ferberite (FeWO4) [P2/c] / MACE-MPA-0 (machine-learned potential) / volume per atom 12.1 A^3/atom; vs experiment: volume = 11.66 Å³/atom (diffraction)
rhombohedral Al1 B3 N4 [R3m] / DFT-r2SCAN / volume per atom 7.0 A^3/atom